Simulation summary

Zr2WMoS8 [P3m1] (+1.5% uniaxial strain along [1-100], other dimensions held) was studied in PBE+D3(BJ), where its mean distance to the nearest neighbour equals 2.489 Å, its shortest distance from S to its first shell of neighbours equals 2.447 Å and its longest distance from S to its first shell of neighbours equals 2.534 Å. Within PBE, SnSiO4 [Imm2] (remark: doubtful) is found to have a hole mass (harmonic mean over directions) of 3.237 m_e. In6P5As [#21] (+1.2% biaxial strain in the (001) plane) was studied in SevenNet-0 (machine-learned potential), where its volume equals 27.1 Å³/atom. Within PBE, GeSi2O6 [C222] (+1.5% uniaxial strain along [010]) (remark: doubtful) is found to have a hole mass (harmonic mean over directions) of 2.832 m_e. InGaAl2O6 [#146] was studied in PBE+D3(BJ) (remark: without LO-TO splitting), where its highest zone-center phonon equals 690 cm-1. Co2Ni2SiGe3 [#6] (+1.6% biaxial strain in the (001) plane, other dimensions held) was studied in PBEsol, where its mean distance to the nearest neighbour equals 2.318 Å, its shortest distance from Co to its first shell of neighbours equals 2.346 Å and its longest distance from Co to its first shell of neighbours equals 2.861 Å. Within PBE, TaTi2SnSe8 [#10] (remark: doubtful) is found to have a density of states within about 0.4 eV of the Fermi level of 0.356 states/eV per atom. H2ZnSO5 [#2] (-1.2% biaxial strain in the (100) plane) was studied in PBEsol, where its volume equals 9.6 Å³/atom. As measured, unstrained H2ZnSO5 (C2/c) has a volume of 9.83 Å³/atom (diffraction). CaF2-type CoSi2 (+1% uniaxial strain along [111], other dimensions held) was studied in LDA, where its density of states within about 0.2 eV of the Fermi level equals 0.336 states/eV per atom, its mean Fermi velocity equals 7.620 10⁵ m/s, its energy relative to the unstrained cell equals 1.325 meV/atom and its uniaxial stress, positive in tension equals 3.268 GPa. BaAl2HfO6 [#155] was studied in PBEsol, where its formation energy equals -2.98 eV/atom. Y2Al2GeSi [#12] (+1.5% biaxial strain in the (100) plane) was studied in PBE, where its density of states within about 0.4 eV of the Fermi level equals 0.315 states/eV per atom, its energy relative to the unstrained cell equals 5.441 meV/atom and its mean in-plane stress, positive in tension equals 2.813 GPa. Al2PAs [#160] was studied in r2SCAN+D3(BJ), where its electron effective mass equals 0.32 m_e. ZrIr4In [#216] was studied in LDA, where its lattice constant a equals 7.293 Å, its density equals 16.69 g/cm³ and its mean distance to the nearest neighbour equals 2.720 Å. Within MACE-MPA-0 (machine-learned potential), FeIrPdNi [Pmmm] is found to have a lowest optical phonon at the zone centre (negative if imaginary) of 116.7 cm⁻¹. hcp Ni [#194] was studied in EAM (force field), where its lowest optical phonon at the zone centre (negative if imaginary) equals 140.4 cm⁻¹. In5S5Cl [P21/m] (+0.75% biaxial strain in the (001) plane) was studied in HSE06@PBE, where its calculated smallest direct gap equals 2.033 eV. A sheet of Hf3S4Se2 (-1.5% biaxial strain in its plane) was studied in PBE, where its hole mass (harmonic mean over directions) equals 0.212 m_e, its energy relative to the unstrained cell equals 6.063 meV/atom and its mean in-plane stress, positive in tension equals -1.456 N/m. Within r²SCAN, IrPt [#65] is found to have a volume of 15.1 Å³/atom. Within GFN1-xTB (tight binding), CoPtNi2Si4 [#6] (+2% biaxial strain in the (001) plane) (remark: doubtful: it relaxed to a cell whose proportions differ from the given one's by over 8%) is found to have a volume of 14.2 Å³/atom. Within PBE, bcc Mo is found to have a bulk modulus of 260 GPa. Experimentally, it has a bulk modulus of 261.2 GPa. Sr2MgIrO6 [#225] was studied in LAK (remark: doubtful: it includes the strain energy of another functional's geometry), where its formation energy equals -2.33 eV/atom. Within PBE, zinc blende HfN (remark: doubtful) is found to have a mean Fermi velocity of 7.465 10⁵ m/s. Within PET-OMat-S+D3(BJ) (machine-learned potential), WMoS2Se2 [#6] (-1.5% biaxial strain in the (001) plane) is found to have an energy relative to the unstrained cell of 6.235 meV/atom and a mean in-plane stress, positive in tension of -3.637 GPa. Within HSE06, Cs3CoBr5 [I4/mcm] (+2% biaxial strain in the (001) plane) is found to have a magnetic moment of 0.33 μB/atom.